| Compound | Space group | Case | measured | Functional | Remark | Result |
|---|---|---|---|---|---|---|
| ordered In₀.₂₅Ga₀.₂₅Al₀.₅P(112̄0) surface | R3m | 5.9 Å slab | - | PET-OMAD-S (machine-learned potential) | - | surface energy 0.9 J/m^2 |
| ordered Ge₀.₅Si₀.₅O₂(100) surface | Cmmm | 12.3 Å slab | - | HSE03 | - | ionization potential 9.2 eV |
| 2H-tungsten(IV) sulfide | P6₃/mmc | ultrathin sheet, 3-layer slab | WS2 (R3m): ionisation energy 5.74 eV (film, 1 layer) | HSE06@PBE | - | ionization potential 5.4 eV |
| In₃Ga₃Sb₂As₄ | Cm | - | - | r2SCAN | - | a-axis lattice constant 7.397 Å; unit-cell edge length b 12.81 Å; length of lattice vector c 7.423 Å; mass per unit volume 5.489 g/cm3; mean nearest-neighbour distance 2.547 Å; conventional unit-cell parameter β 109.4 degrees |
| TiPdSi₂ | Pmn2₁ | neutral Pd-on-Ti antisite (PdTi), supercell size: 32 atoms | - | PBEsol | - | average displacement of first-nearest-neighbor atoms away from the defect site -0.009 Å; max. displacement of host atoms 0.129 Å |
| manganese(II) chromite (MnCr₂O₄) | F4̄3m | neutral O monovacancy (VO) (site 2 of 2), supercell size: 28 atoms | - | AM05 | - | net μ_spin per cell 24 μB; largest on-site spin moment 4.413 μB |
| D03-ordered triiron aluminide(110) surface | - | 4.1 Å slab | - | PBE | - | work function 4.7 eV |
| Pt3Ni5Si8 | Cm | neutral Ni vacancy (site 4 of 4), 32-atom cell | - | r2SCAN | - | electronic DOS in a window of about ±0.4 eV centered on the Fermi energy 0.280 states/eV per atom |
| SnSi₅C₆ | P3m1 | P on the C site (PC) (site 1 of 6), 1 out of 18 | - | PBE | - | a-axis lattice constant 3.207 Å; length of lattice vector c 15.86 Å; mean distance between the dopant and its 4 nearest neighbours 2.210 Å; change in cell volume per atom 3.044 % |
| ordered LaAl₀.₂₅Ga₀.₇₅O₃ | R3̄ | - | - | PBE+D3 | doubtful: it includes the strain energy of another functional's geometry | ΔH_mix relative to LaGaO₃ (R3̄c) and LaAlO₃ (R3̄c) 4.636 meV atom⁻¹ |
| aluminium antimonide (AlSb) | R3̄m | ultrathin sheet, 2-layer slab | - | r²SCAN+D3(BJ) | doubtful: two programs disagree under rev-vdW-DF2 | energy of cleavage 0.5 J/m^2 |
| Mg2ZnSTe2 | P3m1 | (11-20) surface, 4.3 Å film | - | PBE+D3(BJ) | - | calculated band gap Eg 2.7 eV |